First-principles data

MgAl2P2 in P63/mmc by GGA-PBEsol => calculated E_g 0.00 eV
δ-AuSn, +1% biaxial strain in the (0001) plane by AM05 => calculated E_g 0.00 eV [experiment: unstrained AuSn (B8_1, P63/mmc): band gap 0 eV (a metal, no gap)]
Nb4InGaC2 in P-6m2, -1.6% biaxial strain in the (0001) plane by GGA-PBEsol => calculated E_g 0.00 eV
MgVO3 in R-3, spins alternating (10-10) planes by HSE => calculated E_g 3.08 eV
Ba3SrRh2O8 in P-3m1 by r²SCAN => calculated E_g 0.31 eV
FeIr2 in C2/m, spins parallel by GGA-PBEsol => calculated E_g 0.00 eV
ZrTi2Pt3Si3 in P3m1, +2% biaxial strain in the (0001) plane, other dimensions held by HSE => calculated E_g 1.65 eV
MgCdHg2Se4 in P-1, -1.2% biaxial strain in the (010) plane by PBEsol+D3(BJ) => calculated E_g 1.19 eV
AgAlSTe in C2, C2 order by DFT-LDA => calculated E_g 0.89 eV
PtCuAl2 in Cmme by HSEsol+SOC => calculated E_g 0.00 eV
CrGaB2O6 in R-3, spins up-up-down by DSH => calculated E_g 7.54 eV
Mo2SSe3 in Pm, on the lattice of Hf2SSe3 by rev-vdW-DF2 => calculated E_g 0.00 eV
InGa4Sb5 in Imm2 by HSE => calculated E_g 0.59 eV
NbMo3Se7Te in P3m1, -1% biaxial strain in the (0001) plane by HSE06+D3(BJ) => calculated E_g 0.00 eV
MgZnHg2SeTe3 in Pm by SCAN0 => calculated E_g 1.61 eV
Ti5WRu4 in P4/mmm, at 8 GPa by vdW-DF3-opt1 => calculated E_g 0.00 eV
LaYO3 in R-3, +1.5% biaxial strain in the (11-20) plane, other dimensions held by TASK => calculated E_g 5.73 eV
ZnAl2SnN4 in Pm, Pm order with 46% unlike pairs by MGGAC => calculated E_g 1.55 eV
Ga3Se2S in P3m1, at 3 GPa by r2SCAN+D3(BJ) => calculated E_g 1.32 eV
TiNiAl2 in P4/mmm by DFT-LDA => calculated E_g 0.00 eV
Rb2MnFeC6N6 in Fm-3m, -1% uniaxial strain along [111] by r2SCAN-L => calculated E_g 0.00 eV
Ca4Cu8PbGeAs6 in I-42m by r2SCAN+SOC => calculated E_g 0.00 eV
SnHgZn2Te2Se2 in P1 by HSE => calculated E_g 1.21 eV
Li12As2BiP in Imm2, -3.6% uniaxial strain along [010] by PBE0-1/3 => calculated E_g 1.91 eV
Rb6O2ClBr in Cmmm, on the lattice of K6O2ClBr by DD-PBE0 => calculated E_g 3.22 eV
CuAlS2 in P42/m by r²SCAN => calculated E_g 3.09 eV [experiment: CuAlS2 (chalcopyrite, I-42d): band gap 3.5 eV (direct)]
RuInO4 in P2_1/c, +3% biaxial strain in the (001) plane, other dimensions held by r²SCAN => calculated E_g 0.00 eV
A15 Nb3Au by BEEF-vdW => calculated E_g 0.00 eV [experiment: band gap 0 eV (a metal, no gap)]
AuCu2Li in I-4m2 by LAK => calculated E_g 0.00 eV
MnNi7 in Fm-3m, at 16 GPa by DFT-LDA => calculated E_g 0.00 eV
CeAg3As2 in P-3m1 by rMS-RPBEl => calculated E_g 0.00 eV
BeMnSe2 in I-42d by HSE => calculated E_g 3.54 eV